DFT results

SG4 predicts that AlInIr6 (space group P4/mmm, #123) has an E_form of -0.08 eV atom⁻¹. Measurements on WO3 (hexagonal, P6/mmm) find a band gap of 2.74 eV (nanostructure, UV-vis diffuse reflectance). DFT-LDA gives hexagonal tungsten(VI) oxide (space group P6/mmm, #191) (-1% biaxial strain parallel to (11-20)) a calculated E_g of 0.43 eV. DFT-LDA gives LaYNa2O4 (space group P2/m, #10) a directional harmonic mean hole mass ⟨1/m_h*⟩⁻¹ of 1.304 m0. r2SCAN meta-GGA gives AlIn5P4Sb2 (space group Pm, #6) an E_form of -0.31 eV atom⁻¹.